First-principles data

formula; symmetry; case; experiment; theory; remark; result
tetragonal IrV; -; -0.75% (001) biaxial strain; -; WC; -; "DOS near EF (about ±0.2 eV) 1.066 states/eV per atom; average Fermi velocity 4.659 10⁵ m/s"
IrNi; Cmmm; -; -; LDA; -; "DOS near EF (about ±0.2 eV) 1.810 states/eV per atom; average Fermi velocity 2.920 10⁵ m/s"
lithium germanide (Li3Ge); Fm-3m, #225; in the unit cell of In3Ge; -; RPBE; doubtful; DOS near EF (about ±0.2 eV) 0.569 states/eV per atom
AuNiB; Pmn21; -; -; WC; -; mean atomic volume 11.8 Å³/atom
GeSb2Se2Te2; Imm2, #44; -; -; PBE; doubtful: it includes the strain energy of another functional's geometry; enthalpy of formation -0.07 eV atom⁻¹
As2Ga3P; Imm2, #44; in the unit cell of Ga3PSb2; -; PBE; without LO-TO splitting; top zone-centre optical mode 272 cm^-1
Ta5Ge3; I4/mcm; -0.5% biaxial strain in the (001) plane; -; PBE; -; mean atomic volume 16.7 Å³/atom
zirconium titanium silicide (ZrTi3Si4); Pm, #6; shear strain of +3.6% between the [100] and [010] directions; -; PBE; -; "average nearest-neighbor distance 2.494 Å; shortest Zr–X distance (X in the first shell) 2.639 Å; longest Zr bond length in the first coordination shell 2.874 Å"
manganese platinum silver germanide (MnPtAgGe); F-43m, #216; -; -; r²SCAN+rVV10; -; net magnetization 1.09 μ_B/atom
A15 Nb3Al; Pm-3n; -; -; r2SCAN; -; DOS near EF (about ±0.2 eV) 1.482 states/eV per atom
TiWAl6 intermetallic; P4/mmm, #123; -; -; PBE; -; density of states at the Fermi energy 0.369 states/eV per atom
AlAsBSb; P3m1, #156; -; -; PET-MAD-S 1.6 (machine-learned potential); -; enthalpy of formation -0.04 eV atom⁻¹
lithium cobalt nickel carbide (Li2Co3Ni3C2); P-4m2, #115; -; -; PET-OMat-S (machine-learned potential); -; incompressibility 170 GPa
Co2Li11 intermetallic; I-43m, #217; -; -; LAK; not the ground state; net magnetization 0.22 μ_B/atom
GaAl3O6; R-3; -; -; PBE; -; enthalpy of formation -2.67 eV atom⁻¹
AlAsGa3P3; Cm, #8; +1.5% (001) biaxial strain; -; PBE+D3(BJ); -; calculated energy gap 1.19 eV
Ga4TeSe2S; Cm; -2.4% biaxial strain in the (001) plane; -; LDA; -; "energy difference ΔE with respect to the unstrained lattice 8.834 meV atom⁻¹; half-trace of the in-plane stress tensor (compression negative) -2.647 GPa"
cadmium mercury telluride (Cd5HgTe6); P3m1, #156; -; -; PBEsol; -; "ρ_calc 6.176 g/cm³; average nearest-neighbor distance 2.811 Å; length of lattice vector a 4.586 Å; c 22.56 Å; average distance from the Te site to its 4 nearest neighbors 2.812 Å"
Cs3Sb; Fm-3m; at 2 GPa; -; r2SCAN; -; average electron effective mass 0.39 m0
Pt2Sb2SnTe6; R3m, #160; -; -; PW91; -; DOS near EF (about ±0.4 eV) 0.473 states/eV per atom
K2SnTe3; Cmce; -2.25% biaxial strain in the (010) plane, other dimensions held; -; PBE; -; "energy difference ΔE with respect to the unstrained lattice 5.157 meV atom⁻¹; half-trace of the in-plane stress tensor (compression negative) -0.933 GPa"
In5Al3N8; P3m1; -; -; PBE; -; average electron effective mass 0.08 m0
PdPtMn2 intermetallic; F-43m, #216; -; -; MACE-MPA-0 (machine-learned potential); not the ground state; lowest q = 0 optical phonon frequency ν_opt (minus sign if imaginary) 133.5 cm^-1
rock-salt CrN; Fm-3m; -; ordered moment 2.4 μB (for Cr, in the orthorhombic phase below the Néel point, by neutron diffraction); PBEsol; not the ground state; "average Fermi velocity 2.606 10⁵ m/s; maximum site-projected spin moment 1.737 μ_B"